Calculated properties

When AlTaO4 (C2/m) is measured, the volume is 11.73 Å³/atom (diffraction).
Task: estimate the DFT (LDA) result for AlTaO4 in Cmmm.
Answer: atomic volume 10.1 Å3/atom

Task: estimate the DFT (r2SCAN) result for Ba4SrAu2S4O4 in Immm, no. 71.
Answer: atomic volume 22.8 Å3/atom